MnFePtCo (space group P4mm), (110) surface, 8.2 Å film; r²SCAN; work function φ 4.76 eV
gold (Au); PET-MAD-S 1.6 (machine-learned potential); vL (polycrystal) 2.834 km/s; transverse wave speed cT in a polycrystalline solid 1.097 km/s; Debye temperature (elastic) 141.7 K [experimental value: longitudinal speed of sound = 3.24 km/s (polycrystal, 295 K), transverse speed of sound = 1190 m/s (fcc), Debye temperature = 165 K (fcc)]
hexagonal CoIrMn2Ge2 (space group P-6m2), Cu at the Ir position, on 1 of 6 sublattice sites; PBEsol; substitution energy E_sub 0.33 eV
monoclinic Sn8AuPd (space group C2), Sb at the Sn position (site 2 of 2), on 1 of 24 sublattice sites; PBEsol; a-axis length 6.525 Å; lattice constant b 11.49 Å; c 6.462 Å; average distance from the dopant site to its 4 nearest neighbors 2.931 Å; change in cell volume per atom 0.034 %